In the lab, GaSe (P63/mmc) shows a volume of 24.13 Å³/atom (diffraction). Calculations on γ-GaSe (space group R3m, No. 160) with r2SCAN+D4 yield a volume of 24.7 Å³ per atom.

As measured, HfSiO4 (I41/amd) has a volume of 10.73 Å³/atom (diffraction). Calculations on HfSiO₄ (space group Cmmm, No. 65) with DFT-PBEsol yield a volume of 10.2 Å³ per atom.